Calculations on gamma-Ti3O5 [C2/c] with r2SCAN yield a volume of 10.6 Å³/atom. Experiment gives it a volume of 10.68 Å³/atom (300 K, diffraction). Calculations on C14H12O8S4 [P-1] with rVV10 yield a volume of 11.0 Å³/atom. As measured, C14H12O8S4 (P-1) has a volume of 11.43 Å³/atom (100 K, diffraction). Calculations on MgZr3Ir2NiGa2 [Amm2] with SOGGA yield a volume of 16.7 Å³/atom. With PET-OMAD-S+D3(BJ) (machine-learned potential), we obtain for C2ClNO [P-1] (under 1 GPa pressure) a volume of 15.2 Å³/atom. With PBEsol, we obtain for Ag7Cu intermetallic [P4/mmm] ((110) plane strained biaxially by -2%) a volume of 15.7 Å³/atom. With WC, we obtain for ordered TiSi0.75Ge0.25 [P2/m] (uniaxial [100] strain of +3%) a volume of 14.9 Å³/atom. With r2SCAN+D3(BJ), we obtain for 1T-ZrTe2 [P-3m1] (+2% uniaxial strain along [11-20]) a volume of 31.0 Å³/atom. With rev-vdW-DF2, we obtain for 4Hc-tantalum(IV) selenide [P63mc] ((0001) plane strained biaxially by +0.5%) a volume of 22.1 Å³/atom. Measurements on unstrained TaSe2 (P63mc) find a volume of 21.75 Å³/atom (diffraction). Calculations on YZn2SbO6 [R3] with r2SCAN yield a volume of 11.9 Å³/atom. Calculations on IrSi [P21/c] with PBEsol yield a volume of 13.6 Å³/atom. Experiment gives IrSi (Pnma) a volume of 13.99 Å³/atom (diffraction). Calculations on ordered GeSe0.25Te0.75 [Pm] (uniaxial [100] strain of +0.8%) with r2SCAN+rVV10 yield a volume of 26.8 Å³/atom. Calculations on BaCa2NP [P4/mmm] (at 3 GPa) with LDA yield a volume of 22.2 Å³/atom.